First-principles data

Crystal  Symmetry  Theory  Result  measured
Mg7Si8O22F2  Pnnm  DFT-r2SCAN  hydrostatic pressure coefficient of the energy gap 47.7 meV/GPa; computed band-gap deformation potential dE_g/d ln V -4.32 eV; computed volume deformation potential of the minimum direct band gap -4.32 eV; bulk modulus 90.5 GPa  -
wurtzite zinc(II) sulfide  #186  DFT-r2SCAN  hydrostatic pressure coefficient of the energy gap 59.4 meV/GPa; computed band-gap deformation potential dE_g/d ln V -4.65 eV; computed volume deformation potential of the minimum direct band gap -4.65 eV; bulk modulus 78.2 GPa  bulk modulus = 80 GPa (energy-dispersive x-ray diffraction in a diamond anvil cell); ZnS (phase not stated): pressure slope of the gap = 65 meV/GPa (direct gap E0)
Ca8AuBi5  I-4  r2SCAN+rVV10  hydrostatic pressure coefficient of the energy gap -16.1 meV/GPa; computed band-gap deformation potential dE_g/d ln V 0.61 eV; computed volume deformation potential of the minimum direct band gap 0.62 eV; bulk modulus 38.1 GPa  -
rhombohedral Cu3ScTe3  #148  DFT-r2SCAN  hydrostatic pressure coefficient of the energy gap -62.3 meV/GPa; computed band-gap deformation potential dE_g/d ln V 3.22 eV; computed volume deformation potential of the minimum direct band gap 2.65 eV; bulk modulus 51.7 GPa  -
SrAgBiF6  P42nm  DFT-r2SCAN  hydrostatic pressure coefficient of the energy gap -71.5 meV/GPa; computed band-gap deformation potential dE_g/d ln V 3.65 eV; computed volume deformation potential of the minimum direct band gap 3.81 eV; bulk modulus 51.1 GPa  -
tetragonal RbLi2F3  #139  DFT-r2SCAN  hydrostatic pressure coefficient of the energy gap 155 meV/GPa; computed band-gap deformation potential dE_g/d ln V -7.99 eV; computed volume deformation potential of the minimum direct band gap -7.63 eV; bulk modulus 51.4 GPa  -
orthorhombic KCu2NbS4  #40  DFT-r2SCAN  hydrostatic pressure coefficient of the energy gap -28.1 meV/GPa; computed band-gap deformation potential dE_g/d ln V 0.64 eV; computed volume deformation potential of the minimum direct band gap 0.32 eV; bulk modulus 22.8 GPa  -
trigonal RbScCr2O8  #164  DFT-r2SCAN  hydrostatic pressure coefficient of the energy gap 5.4 meV/GPa; computed band-gap deformation potential dE_g/d ln V -0.15 eV; computed volume deformation potential of the minimum direct band gap -0.15 eV; bulk modulus 28.2 GPa  -
cubic Au3VSe4  #215  r2SCAN+rVV10  hydrostatic pressure coefficient of the energy gap 57.3 meV/GPa; computed band-gap deformation potential dE_g/d ln V -2.05 eV; computed volume deformation potential of the minimum direct band gap -1.45 eV; bulk modulus 35.8 GPa  -
triclinic V7(PO4)6  #2  r2SCAN+U  hydrostatic pressure coefficient of the energy gap -4.2 meV/GPa; computed band-gap deformation potential dE_g/d ln V 0.52 eV; computed volume deformation potential of the minimum direct band gap 0.32 eV; d ln μ/d ln V of the magnetic moment μ 0.07; bulk modulus 123 GPa  -
orthorhombic CaNi2O3(O2)  #59  r2SCAN+U  hydrostatic pressure coefficient of the energy gap 41.1 meV/GPa; computed band-gap deformation potential dE_g/d ln V -3.88 eV; computed volume deformation potential of the minimum direct band gap -3.88 eV; d ln μ/d ln V of the magnetic moment μ 0.85; bulk modulus 94.5 GPa  -
LiAsF6·H2O  Imma  DFT-r2SCAN  hydrostatic pressure coefficient of the energy gap -30.1 meV/GPa; computed band-gap deformation potential dE_g/d ln V 0.72 eV; computed volume deformation potential of the minimum direct band gap 0.72 eV; bulk modulus 24.0 GPa  -
triclinic C4H14CaN2O7  #2  r2SCAN+rVV10  hydrostatic pressure coefficient of the energy gap 142 meV/GPa; computed band-gap deformation potential dE_g/d ln V -2.18 eV; computed volume deformation potential of the minimum direct band gap -1.41 eV; bulk modulus 15.3 GPa  -
pyroxene CaNiGe2O6  -  r2SCAN+U  hydrostatic pressure coefficient of the energy gap 7.3 meV/GPa; computed band-gap deformation potential dE_g/d ln V -0.81 eV; computed volume deformation potential of the minimum direct band gap -0.77 eV; d ln μ/d ln V of the magnetic moment μ 0.01; bulk modulus 111 GPa  -
NiP4O11  P21/c  r2SCAN+U  hydrostatic pressure coefficient of the energy gap 39.0 meV/GPa; computed band-gap deformation potential dE_g/d ln V -1.27 eV; computed volume deformation potential of the minimum direct band gap -1.20 eV; d ln μ/d ln V of the magnetic moment μ -0.02; bulk modulus 32.6 GPa  -
rhombohedral ScTaV2O6  #146  r2SCAN+U  hydrostatic pressure coefficient of the energy gap -15.3 meV/GPa; computed band-gap deformation potential dE_g/d ln V 2.74 eV; computed volume deformation potential of the minimum direct band gap 2.14 eV; d ln μ/d ln V of the magnetic moment μ 0.39; bulk modulus 180 GPa  -
Sr2FeO3F  P4/nmm  r2SCAN+U  hydrostatic pressure coefficient of the energy gap -6.1 meV/GPa; computed band-gap deformation potential dE_g/d ln V 0.66 eV; computed volume deformation potential of the minimum direct band gap 0.32 eV; d ln μ/d ln V of the magnetic moment μ 0.13; bulk modulus 109 GPa  -
orthorhombic Ba2SrTe3  #71  r2SCAN+rVV10  hydrostatic pressure coefficient of the energy gap -63.3 meV/GPa; computed band-gap deformation potential dE_g/d ln V 2.13 eV; computed volume deformation potential of the minimum direct band gap 1.68 eV; bulk modulus 33.6 GPa  -
monoclinic ordered Bi2Te1.5Se1.5  #8  r2SCAN+rVV10  hydrostatic pressure coefficient of the energy gap -155 meV/GPa; computed band-gap deformation potential dE_g/d ln V 4.30 eV; computed volume deformation potential of the minimum direct band gap 4.30 eV; bulk modulus 27.7 GPa  -
triclinic MgMnP2O7  #2  r2SCAN+U  hydrostatic pressure coefficient of the energy gap 4.2 meV/GPa; computed band-gap deformation potential dE_g/d ln V -0.50 eV; computed volume deformation potential of the minimum direct band gap -0.47 eV; d ln μ/d ln V of the magnetic moment μ 0.01; bulk modulus 120 GPa  -
monoclinic ZnSnAsP  #9  DFT-r2SCAN  hydrostatic pressure coefficient of the energy gap 75.0 meV/GPa; computed band-gap deformation potential dE_g/d ln V -5.08 eV; computed volume deformation potential of the minimum direct band gap -5.08 eV; bulk modulus 67.8 GPa  -
trigonal silver dicyanamide  #152  r2SCAN+rVV10  hydrostatic pressure coefficient of the energy gap -144 meV/GPa; computed band-gap deformation potential dE_g/d ln V 3.02 eV; computed volume deformation potential of the minimum direct band gap 3.02 eV; bulk modulus 21.0 GPa  -
orthorhombic Ac2NCl3  #72  r2SCAN+rVV10  hydrostatic pressure coefficient of the energy gap -158 meV/GPa; computed band-gap deformation potential dE_g/d ln V 6.20 eV; computed volume deformation potential of the minimum direct band gap 6.51 eV; bulk modulus 39.1 GPa  -
Fe2Al9Si4O24  C2/m  r2SCAN+U  hydrostatic pressure coefficient of the energy gap 0.0 meV/GPa; computed band-gap deformation potential dE_g/d ln V 0.01 eV; computed volume deformation potential of the minimum direct band gap -0.01 eV; d ln μ/d ln V of the magnetic moment μ 0.02; bulk modulus 197 GPa  -
monoclinic Ge2SiF8  #12  r2SCAN+rVV10  hydrostatic pressure coefficient of the energy gap -57.9 meV/GPa; computed band-gap deformation potential dE_g/d ln V 1.49 eV; computed volume deformation potential of the minimum direct band gap 1.40 eV; bulk modulus 25.8 GPa  -
monoclinic RbLuP2O7  #14  DFT-r2SCAN  hydrostatic pressure coefficient of the energy gap 89.7 meV/GPa; computed band-gap deformation potential dE_g/d ln V -3.36 eV; computed volume deformation potential of the minimum direct band gap -5.11 eV; bulk modulus 37.5 GPa  -
hexagonal thallium cobalt trichloride  #194  r2SCAN+U  hydrostatic pressure coefficient of the energy gap -58.6 meV/GPa; computed band-gap deformation potential dE_g/d ln V 1.43 eV; computed volume deformation potential of the minimum direct band gap 1.43 eV; d ln μ/d ln V of the magnetic moment μ 0.06; bulk modulus 24.3 GPa  -
orthorhombic Ag2(NO3)Br  #62  DFT-r2SCAN  hydrostatic pressure coefficient of the energy gap -74.5 meV/GPa; computed band-gap deformation potential dE_g/d ln V 2.91 eV; bulk modulus 39.1 GPa  -
orthorhombic zinc hypophosphite  #51  r2SCAN+rVV10  hydrostatic pressure coefficient of the energy gap -68.3 meV/GPa; computed band-gap deformation potential dE_g/d ln V 2.10 eV; computed volume deformation potential of the minimum direct band gap 1.17 eV; bulk modulus 30.7 GPa  -
CuCrO2  C2/m  r2SCAN+U  hydrostatic pressure coefficient of the energy gap 5.0 meV/GPa; computed band-gap deformation potential dE_g/d ln V -0.79 eV; computed volume deformation potential of the minimum direct band gap -1.93 eV; d ln μ/d ln V of the magnetic moment μ 0.25; bulk modulus 160 GPa  CuCrO2 (delafossite, R-3m): bulk modulus = 156 GPa (powder, 298 K, 3rd-order Birch-Murnaghan fit, high-pressure XRD)
RbCuO  I4/mmm  DFT-r2SCAN  hydrostatic pressure coefficient of the energy gap 46.7 meV/GPa; computed band-gap deformation potential dE_g/d ln V -1.44 eV; computed volume deformation potential of the minimum direct band gap -1.52 eV; bulk modulus 30.8 GPa  -
monoclinic Na2MgSiO4  #7  DFT-r2SCAN  hydrostatic pressure coefficient of the energy gap 73.2 meV/GPa; computed band-gap deformation potential dE_g/d ln V -5.78 eV; computed volume deformation potential of the minimum direct band gap -5.93 eV; bulk modulus 79.1 GPa  -